Calculated properties

Task: estimate the SevenNet-l3i5 (machine-learned potential) result for BaAu2Ga in R-3m.
Answer: lowest optical phonon at the zone centre (negative if imaginary) 52.41 cm⁻¹

Q: What does PBEsol give for Ag2Zn3 in R-3m?
A: The density of states within about 0.2 eV of the Fermi level is 0.220 states/eV per atom.

Task: estimate the PBEsol result for ZrTaCoSi2 (zirconium tantalum cobalt silicide) in #22.
Answer: volume 15.5 Å³ per atom

Task: estimate the LDA result for Cs2AlVTe4 (cesium aluminum vanadium telluride) in #5.
Answer: largest spin moment on one atom 1.883 μB

Q: What does PET-OMat-S (machine-learned potential) give for Sc4Mo4Sn3Ge (scandium molybdenum tin germanide) in #107?
A: The elastic constant C11 is 182.5 GPa, the elastic constant C12 is 14.06 GPa, the elastic constant C13 is 86.38 GPa, the elastic constant C33 is 183.2 GPa and the elastic constant C44 is 37.71 GPa.

Task: estimate the PBEsol result for the La-Y-Ag-Mg compound LaYAgMg in #99.
Answer: elastic Debye temperature 224.2 K

Task: estimate the r²SCAN+D3(BJ)-ATM result for CsIrTe2 (cesium iridium telluride) in #166 (ε_[0001] = +0.75%, uniaxial) (remark: without LO-TO splitting).
Answer: highest zone-center phonon 175 cm⁻¹

Task: estimate the BLYP result for AgOS3VZn in #1.
Answer: electron effective mass 0.76 electron masses

Q: What does r²SCAN give for FeGeK2Te4 in #121 (ε_[001] = -1%, uniaxial)?
A: The magnetic moment is 0.50 μB per atom.

Task: estimate the r²SCAN+rVV10 result for WTiMo2Te8 (tungsten titanium molybdenum telluride) in #25 (pressure: 2 GPa).
Answer: density of states within about 0.4 eV of the Fermi level 0.390 states/eV per atom

Q: What does HSE06 give for MgAuZn2Se4 in I-42m (-1.2% biaxial strain in the (001) plane)?
A: The volume is 24.2 Å³ per atom.

Task: estimate the HSE06 result for Mn4Pd4Ge (manganese palladium germanide) in #139 (remark: not the ground state).
Answer: density of states within about 0.2 eV of the Fermi level 0.318 states/eV per atom, spin polarisation near the Fermi level -19.60 % and largest spin moment on one atom 4.425 μB

Task: estimate the r²SCAN result for Ba3OS2 in P-3m1.
Answer: formation energy -2.48 eV per atom

Task: estimate the r²SCAN result for AlB2-type ScB2 in P6/mmm.
Answer: density of states within about 0.4 eV of the Fermi level 0.273 states/eV per atom, shear modulus (Hill average) 202.2 GPa, Young's modulus (Hill average) 451.5 GPa, elastic constant C11 509.5 GPa, elastic constant C12 48.66 GPa and elastic constant C13 65.64 GPa
As measured, it has a Young's modulus of 480 GPa (experiment quoted from Levchenko et al.).

Task: estimate the r²SCAN result for Se2Si in #122.
Answer: volume 26.4 Å³ per atom
As measured, Se2Si (Ibam) has a volume of 28.28 Å³/atom (diffraction).

Task: estimate the PBEsol result for β-W-type InNb3.
Answer: density of states within about 0.4 eV of the Fermi level 1.329 states/eV per atom

Q: What does optPBE-vdW give for CsMgAgSe2 (cesium magnesium silver selenide) in #67 (remark: without LO-TO splitting)?
A: The highest zone-center phonon is 327 cm⁻¹.

Task: estimate the r²SCAN result for Ti7Au in P4/mmm.
Answer: density of states within about 0.2 eV of the Fermi level 1.461 states/eV per atom

Task: estimate the PBEsol result for the Al-La-Y compound AlLa2Y in #123 (lattice fixed to that of MgLa2Y) (remark: without LO-TO splitting).
Answer: highest zone-center phonon 158 cm⁻¹

Q: What does r²SCAN give for TiVC (titanium vanadium carbide) in #122?
A: The formation energy is -0.67 eV per atom.

Q: What does AM05 give for Co2RhAl3 in P4/mmm?
A: The magnetic moment is 0.00 μB per atom.

Q: What does vdW-DF3-opt1 give for TaHfSi in Fmmm?
A: The volume is 16.9 Å³ per atom.

Task: estimate the PET-MAD-S 1.6 (machine-learned potential) result for AlGa2P2Sb in #156 (pressure: 3 GPa).
Answer: volume 22.1 Å³ per atom

Task: estimate the r²SCAN+SOC result for LuScAu2O6 (lutetium scandium gold oxide) in #10 (biaxially strained by +4.5% in the (100) plane).
Answer: energy relative to the unstrained cell 56.30 meV/atom and mean in-plane stress, positive in tension 13.92 GPa